Computed values

[GGA-PBEsol] Cu2InAlO4 (C2/m, no. 12): volume = 12 Å³ per atom
[GGA-PBE] CuScS2 (I-42d): volume = 21 Å³ per atom; vs measured: CuScS2 (P3m1): volume = 18.40 Å³/atom (diffraction)